DFT results

Task: estimate the Stillinger-Weber (force field) result for Hg4SSe2Te in #156.
Answer: bulk modulus B 51 GPa

Task: estimate the PBEsol result for Au3NbSe4 in P-43m.
Answer: bulk modulus B 35 GPa

Q: What does rVV10+U give for PZT 50/50 (Pb2ZrTiO6) in #25?
A: The bulk modulus B is 105 GPa.
Measurements on PbZr0.5Ti0.5O3 (alloy) find a bulk modulus of 76 GPa (ceramic, sample possibly porous).

Q: What does PET-OMat-S (machine-learned potential) give for In3AlAs2Bi2 in Cm?
A: The bulk modulus B is 40 GPa.

Q: What does PBE give for rutile tungsten dioxide in #136?
A: The bulk modulus B is 289 GPa.

Q: What does PW91 give for rhombohedral GeSe in R3m?
A: The bulk modulus B is 37 GPa.
As measured, GeSe (Pnma) has a bulk modulus of 37.9 GPa.

Task: estimate the MACE-MPA-0+D3(BJ) (machine-learned potential) result for Mg4TiSiO8 in #216.
Answer: bulk modulus B 168 GPa

Q: What does PET-OMat-S (machine-learned potential) give for ordered Zr0.75Ti0.25N in #221?
A: The bulk modulus B is 240 GPa.